When Hf₅Fe₂Cu (Cmcm) is calculated with r²SCAN, the largest atomic moment is 1.77 μB, the magnetisation is 0.00 T, the size of the spin polarisation at Fermi level is 0.00 % and the lead of parallel spins over the best other order is -60.8 meV per magnetic atom.
We ran r²SCAN on Fe3B4 (Immm) and found that its largest atomic moment is 1.82 μB, its magnetisation is 0.00 T, its size of the spin polarisation at Fermi level is 0.00 % and its lead of parallel spins over the best other order is -12 meV per magnetic atom.
We ran r²SCAN on CoFe₃N₄ (P4̄3m) and found that its largest atomic moment is 2.99 μB, its magnetisation is 0.17 T, its size of the spin polarisation at Fermi level is 34 % and its lead of parallel spins over the best other order is -103 meV per magnetic atom.
When Mn2BiAs (Pnma) is calculated with r²SCAN, the largest atomic moment is 3.95 μB, the magnetisation is 1.08 T, the size of the spin polarisation at Fermi level is 16 % and the lead of parallel spins over the best other order is 43 meV per magnetic atom.
We ran r²SCAN on Cu₄VSe₄ (P4̄3m) and found that its largest atomic moment is 1.32 μB, its magnetisation is 0.00 T, its size of the spin polarisation at Fermi level is 0.00 % and its lead of parallel spins over the best other order is -7 meV per magnetic atom.
When IrWSe₅ (P1) is calculated with r2SCAN+rVV10 (remark: the magnetic order is undecided), the largest atomic moment is 0.09 μB, the magnetisation is 0.01 T and the size of the spin polarisation at Fermi level is 69 %.
When Mn₂C (Pbcn) is calculated with r²SCAN, the largest atomic moment is 2.56 μB, the magnetisation is 1.98 T, the size of the spin polarisation at Fermi level is 27 % and the lead of parallel spins over the best other order is 10 meV per magnetic atom.
When Y2Cr3S12 (P-1) is calculated with HSE, the largest atomic moment is 2.84 μB, the magnetisation is 0.00 T and the lead of parallel spins over the best other order is -9 meV per magnetic atom.
We ran r²SCAN on Mg₃Mn₂N₄ (C2/m) and found that its largest atomic moment is 2.95 μB, its magnetisation is 0.03 T, its size of the spin polarisation at Fermi level is 29 % and its lead of parallel spins over the best other order is -155 meV per magnetic atom.
When Y₂Cr₃Si₄ (Cmcm) is calculated with r²SCAN, the largest atomic moment is 2.88 μB, the magnetisation is 0.00 T, the size of the spin polarisation at Fermi level is 0.00 % and the lead of parallel spins over the best other order is -306 meV per magnetic atom.
We ran r2SCAN+U on manganese(III) oxide (C2/c) and found that its largest atomic moment is 3.25 μB, its magnetisation is 0.00 T and its lead of parallel spins over the best other order is -59.1 meV per magnetic atom. As measured, Mn2O3 (Pbca) has an ordered moment of 3.1 μB (for Mn, 2 K, neutron powder diffraction).
When Mo₂CrAl₃Ge₃ (Fdd2) is calculated with r²SCAN, the largest atomic moment is 2.65 μB, the magnetisation is 0.26 T, the size of the spin polarisation at Fermi level is 34 % and the lead of parallel spins over the best other order is 14 meV per magnetic atom.
When Fe12ThO20 (F23) is calculated with r2SCAN+U, the largest atomic moment is 3.61 μB, the magnetisation is 0.00 T and the lead of parallel spins over the best other order is -309 meV per magnetic atom.
We ran r2SCAN+U on FeTiB2O6 (P1) and found that its largest atomic moment is 3.47 μB, its magnetisation is 0.00 T and its lead of parallel spins over the best other order is -1 meV per magnetic atom.
When Y₁₂MnCo₄Pb (Immm) is calculated with r²SCAN, the largest atomic moment is 4.16 μB, the magnetisation is 0.00 T, the size of the spin polarisation at Fermi level is 0.00 % and the lead of parallel spins over the best other order is -5 meV per magnetic atom.
We ran r²SCAN on AcCo₂Si₂ (I4/mmm) (remark: the magnetic order is undecided) and found that its largest atomic moment is 0.72 μB, its magnetisation is 0.00 T, its size of the spin polarisation at Fermi level is 0.00 % and its lead of parallel spins over the best other order is -2.8 meV per magnetic atom.
When Cu₃VO₆ (Cmc2₁) is calculated with r2SCAN+U, the largest atomic moment is 0.70 μB, the magnetisation is 0.00 T and the lead of parallel spins over the best other order is -1 meV per magnetic atom.
When Cu₅O₄F (P1) is calculated with r2SCAN+rVV10, the largest atomic moment is 0.63 μB, the magnetisation is 0.00 T and the lead of parallel spins over the best other order is -48 meV per magnetic atom.
When Ca₃NbO₆ (P2₁) is calculated with r²SCAN (remark: the magnetic order is undecided), the largest atomic moment is 0.54 μB, the magnetisation is 0.09 T and the lead of parallel spins over the best other order is 0.0 meV per magnetic atom.
We ran r²SCAN on Sr2FeAuS4 (Cmc21) and found that its largest atomic moment is 3.59 μB, its magnetisation is 0.00 T and its lead of parallel spins over the best other order is -197 meV per magnetic atom.
We ran r²SCAN on Nb2FeCo (P4/nmm) (remark: the magnetic order is undecided) and found that its largest atomic moment is 2.67 μB, its magnetisation is 0.50 T, its size of the spin polarisation at Fermi level is 29 % and its lead of parallel spins over the best other order is 2 meV per magnetic atom.
We ran r²SCAN on V₅O₆ (C2/m) and found that its largest atomic moment is 1.81 μB, its magnetisation is 0.00 T and its lead of parallel spins over the best other order is -281 meV per magnetic atom.
When GdCo (P6₃/mmc) is calculated with r²SCAN, the largest atomic moment is 7.32 μB, the magnetisation is 1.80 T, the size of the spin polarisation at Fermi level is 7 % and the lead of parallel spins over the best other order is -125 meV per magnetic atom.
When BiRhRuO6 (P21/m) is calculated with r2SCAN+rVV10, the largest atomic moment is 1.22 μB, the magnetisation is 0.00 T, the size of the spin polarisation at Fermi level is 0.00 % and the lead of parallel spins over the best other order is -71 meV per magnetic atom.
We ran r2SCAN+rVV10 on vanadium phosphorus trisulfide (Pnnm) and found that its largest atomic moment is 2.18 μB, its magnetisation is 0.00 T and its lead of parallel spins over the best other order is -124 meV per magnetic atom.
We ran r²SCAN on Ca₂YP (Immm) and found that its largest atomic moment is 0.06 μB, its magnetisation is 0.02 T and its size of the spin polarisation at Fermi level is 18 %.
We ran r²SCAN on Mn4N3 (R-3m) and found that its largest atomic moment is 3.53 μB, its magnetisation is 0.00 T, its size of the spin polarisation at Fermi level is 0.00 % and its lead of parallel spins over the best other order is -553 meV per magnetic atom.
When YRuVO₆ (P1̄) is calculated with r²SCAN, the largest atomic moment is 0.62 μB, the magnetisation is 0.00 T and the lead of parallel spins over the best other order is -49 meV per magnetic atom.
When Cr4Sb2P3 (C2/m) is calculated with r2SCAN+rVV10, the largest atomic moment is 2.61 μB, the magnetisation is 0.00 T and the size of the spin polarisation at Fermi level is 0.00 %.
When Zn₅Cr₂N₇ (Cc) is calculated with r²SCAN, the largest atomic moment is 0.66 μB, the magnetisation is 0.07 T, the size of the spin polarisation at Fermi level is 100 % and the lead of parallel spins over the best other order is 9 meV per magnetic atom.
When CoZrRuO6 (Pna21) is calculated with r2SCAN+U, the largest atomic moment is 1.35 μB, the magnetisation is 0.00 T and the lead of parallel spins over the best other order is -38 meV per magnetic atom.
We ran r²SCAN on V₄MnCo₃ (Im3̄m) and found that its largest atomic moment is 1.47 μB, its magnetisation is 0.71 T and its size of the spin polarisation at Fermi level is 59 %.